Simulation summary

[diffusion Monte Carlo on cohesion (with LDA's fixed nodes, against r²SCAN)] zinc-blende BeS (space group F-43m): DMC correction to the cohesive energy = -0.20 eV/atom
[r2SCAN] Na₂Mo₅O₁₆ (space group Fmm2): E_form = -2.1 eV/atom
[r2SCAN] Nb₃S₄ (space group P6₃/m): calculated Eg = 0.0 eV [measured: band gap 0 eV (a metal, no gap)]
[PBEsol] Li3CrF6 (space group P-31c): frontier d-band width W = 0.11 eV, largest hopping integral in the frontier d bands = 0.014 eV, energy spread of the frontier d-orbital levels = 0.01 eV
[r2SCAN] AcCo₂Ge₂ (space group I4/mmm): density ρ = 8.76 g/cm³, E_coh per atom = 4.61 eV/atom, DOS at EF = 0.566 per eV per atom
[HSEsol] CsNbI4Cl2 (space group Cm): calculated minimum direct energy gap = 1.58 eV, density ρ = 4.20 g/cm³, energy above the convex hull of competing phases = 39 meV atom⁻¹
[r²SCAN+rVV10] NaH₃F₄ (space group P6₃22): E_form = -2.1 eV/atom
[BEEF-vdW against the same mixture] RbKCl (space group P4/nmm), compare: mixture: E(compound) − E(competing-phase mixture) in BEEF-vdW = 62 meV atom⁻¹
[HSE06] cubic lanthanum trihydride: calculated Eg = 0.2 eV [measured: optical gap 1.87 eV]
[r²SCAN0] cubic perovskite cesium strontium chloride: calculated Eg = 7.5 eV
[PBEsol+DMFT at 600 K, paramagnetic] CdCl2-type nickel(II) chloride: largest equal-time local moment ⟨m_z²⟩^(1/2) from dynamical mean-field theory (DMFT) = 1.90 μ_B, largest long-lived local moment of the paramagnet along a single axis from dynamical mean-field theory = 1.9 μ_B, DMFT band gap in the paramagnetic phase = 4.3 eV [measured: band gap 4.7 eV (single crystal, 100 K, photoconductivity)]
[an optimally tuned hybrid (PBE-based, with a spin-orbit correction)] tungsten diselenide (space group P-6m2): calculated lowest direct band gap minus fundamental band gap from the optimally tuned hybrid = 0.16 eV
[r2SCAN] Fe3CoB2 (space group Pma2): E_form = -0.2 eV/atom
[r²SCAN+U] Cs₃NiO₂(O₂)₂ (space group P-1): calculated minimum direct energy gap = 0.64 eV
[r²SCAN+U+rVV10] CuVBr₄ (space group Cmcm) (remark: the magnetic order is undecided): largest site-resolved magnetic moment = 2.00 μ_B, magnetization = 0.16 T, FM stabilisation energy against the most favourable competing order = 3.5 meV per magnetic atom
[r2SCAN] PtIn₂Te₄ (space group I4/m): calculated minimum direct energy gap = 1.50 eV
[r2SCAN] KLiBe2F6 (space group C2/c): magnetic moment per atom = 0.0 μ_B/atom
[r²SCAN+rVV10] RaLu₂Se₂Br₄ (space group P2₁/m): atomic volume = 32 Å³/atom
[r²SCAN+rVV10] Cs6PtSeI2 (space group P4/nmm): density ρ = 4.74 g/cm³, energy above the convex hull of competing phases = 55 meV atom⁻¹, E_coh per atom = 2.74 eV/atom
[HSE06] Sb2TeI (space group R-3m): calculated Eg = 0.5 eV
[r2SCAN] Sr₂CrVO₆ (space group Fm-3m): atomic volume = 11 Å³/atom
[PBE] K₃V₅Se₁₀ (space group P1): magnetic moment per atom = 0.4 μ_B/atom
[r2SCAN] AgP₂O₆ (space group P2/m): largest site-resolved magnetic moment = 0.51 μ_B, magnetization = 0.00 T, FM stabilisation energy against the most favourable competing order = -19.2 meV per magnetic atom
[PBE] Tm3Pd4Ge4 (space group Immm): bulk modulus B0 = 116 GPa
[r²SCAN+rVV10] RaAg₂CdSb₂ (space group P2₁/m): E_form = -0.4 eV/atom
[r2SCAN] Ni₅Al₂Si (space group I4/mmm): atomic volume = 11 Å³/atom
[r2SCAN] La₄Ni₂O₉ (space group C222): atomic volume = 13 Å³/atom
[r2SCAN] CaZnGe (space group P63/mmc): density ρ = 4.56 g/cm³, energy above the convex hull of competing phases = -70 meV atom⁻¹, E_coh per atom = 3.10 eV/atom, DOS at EF = 0.10 per eV per atom
[r²SCAN+rVV10] iron chromium sulfide (space group C2/m): largest site-resolved magnetic moment = 3.35 μ_B, magnetization = 0.00 T, FM stabilisation energy against the most favourable competing order = -72 meV per magnetic atom [measured: FeCr2S4 (Fd-3m): ordered moment 4.2 μB (powder, for Fe, neutron diffraction); FeCr2S4 (spinel, Fd-3m): saturation moment per atom 0.214 μB]
[r²SCAN+rVV10] Pd7Ag2Hg3Te4 (space group P2/m): density ρ = 11.13 g/cm³, energy above the convex hull of competing phases = 44 meV atom⁻¹, E_coh per atom = 3.35 eV/atom, DOS at EF = 0.42 per eV per atom
[r2SCAN] CoNi₃Pt₄ (space group R-3m): E_form = -0.1 eV/atom
[r2SCAN] Sr3Fe2RhO9 (space group P4/mmm): E_form = -2.1 eV/atom